First-principles data

With DFT-r2SCAN, we obtain for LiHg2AlSe4 (space group I-4, no. 82) (biaxially strained by +2% in the (110) plane) a calculated smallest direct gap of 1.193 eV.
Calculations on Pb2Ge2SeTe3 (space group R-3m) with DFT-r2SCAN yield a calculated smallest direct gap of 0.495 eV.
With WC, we obtain for ordered Ta0.5Nb0.5SbO5 (space group Amm2, no. 38) a calculated smallest direct gap of 2.814 eV.
Calculations on Mg4Sb2O (space group I4/mmm, no. 139) (lattice fixed to that of Mg4Bi2O) with DFT-r2SCAN yield a calculated smallest direct gap of 1.199 eV.
With DFT-PBEsol, we obtain for RbMgScCl6 (space group P312) a calculated smallest direct gap of 4.160 eV.
Calculations on Be2Al2Si2P5N (space group P1) (-2.4% uniaxial strain along [100]) with DFT-HSE06 yield a calculated smallest direct gap of 1.638 eV.
Calculations on ordered InSe0.75S0.25 (space group R3m, no. 160) (biaxially strained by -1% in the (0001) plane) with DD-r²SCANH yield a calculated smallest direct gap of 1.783 eV.
Calculations on ZnGaNO (space group Pmc21, no. 26) with TASK yield a calculated smallest direct gap of 2.402 eV.
Calculations on Ge3O4 (space group P21/c, no. 14) (+0.75% [001] uniaxial strain) with DFT-HSE06 yield a calculated smallest direct gap of 3.475 eV.
With SCAN0, we obtain for KTlO2 (space group P-3m1, no. 164) a calculated smallest direct gap of 3.035 eV.
Calculations on YScCu2Te4 (space group P2/m, no. 10) with r²SCAN+D3(BJ)-ATM yield a calculated smallest direct gap of 0.755 eV.
With HSE12, we obtain for Ga2AlP2As (space group Imm2, no. 44) (biaxially strained by +3% in the (010) plane) a calculated smallest direct gap of 2.330 eV.
Calculations on InAl4As4Sb (space group R3m) with DFT-HSE06 yield a calculated smallest direct gap of 1.354 eV.
As measured, unstrained BeTe (F-43m) has a smallest direct gap of 4.2 eV. Calculations on BeTe (space group P42/mnm) (+2% uniaxial strain along [110]) with HISS+SOC yield a calculated smallest direct gap of 2.916 eV.
Measurements on ZnSiAs2 (chalcopyrite, I-42d) at ambient pressure find a smallest direct gap of 2.13 eV (300 K, A transition, pseudodirect material). Calculations on chalcopyrite ZnSiAs2 (P = 1.5 GPa) with DD-RSH-CAM yield a calculated smallest direct gap of 1.666 eV.
With DFT-HSE06, we obtain for MgN6 (space group Fddd) a calculated smallest direct gap of 5.660 eV.
Calculations on B3 BeS with MS-PBEl yield a calculated smallest direct gap of 6.260 eV.
With N12-SX, we obtain for Rb2ZnH4 (space group I4/mmm) a calculated smallest direct gap of 3.116 eV.
Calculations on HgBe3S2Se2 (space group Pmm2, no. 25) with DFT-HSE06 yield a calculated smallest direct gap of 2.459 eV.
With DFT-PBEsol, we obtain for AgZn2InSe4 (space group I-42m) a calculated smallest direct gap of 0.402 eV.
With DFT-PBEsol, we obtain for ordered Mg0.6Zn0.4Se (space group I-4m2, no. 119) a calculated smallest direct gap of 1.846 eV.
As measured, GaAl2N3 (alloy, P63mc) has a band gap of 4.87 eV (film, optical transmittance and reflectance). Calculations on GaAl2N3 (space group P4/nmm, no. 129) (ε_biax = +2.4% in the (110) plane, all other strains zero) with TASK yield a calculated smallest direct gap of 3.471 eV.
With vdW-DF3-opt2, we obtain for NaZnAs (space group P-6m2) (remark: doubtful: the gap is so narrow that the bands may be crossed or inverted) a calculated smallest direct gap of 0.264 eV.
Calculations on GaAsO4 (space group Cmmm) (on the lattice of AlAsO4) with TPSSh yield a calculated smallest direct gap of 2.795 eV.
With M05-2X, we obtain for Tl2HSeBr (space group P21/m) (+1.2% biaxial strain in the (001) plane) a calculated smallest direct gap of 4.544 eV.
With optPBE-vdW, we obtain for ordered Sn0.125Ge0.25Si0.625 (space group R3m, no. 160) a calculated smallest direct gap of 0.269 eV.
Calculations on Al5C3N (space group P63mc, no. 186) (biaxially strained by -1.5% in the (10-10) plane) with evGW0@r²SCAN yield a calculated smallest direct gap of 2.434 eV.
With DFT-HSE06, we obtain for MgAgCl3 (space group R-3) a calculated smallest direct gap of 4.687 eV.
With DFT-HSE06, we obtain for K2PI5 (space group I4mm, no. 107) a calculated smallest direct gap of 2.640 eV and a hole mass (harmonic mean over directions) of 1.503 m_e.
With optB86b-vdW, we obtain for Al2ZnGeO6 (space group R3, no. 146) a calculated smallest direct gap of 3.486 eV.
Calculations on Al4BiAsSb2 (space group R3m) with DFT (LDA) yield a calculated smallest direct gap of 0.190 eV.
With DFT-PBEsol, we obtain for ScInN2 (space group R-3m) (+1.6% biaxial strain in the (0001) plane) a calculated smallest direct gap of 2.269 eV.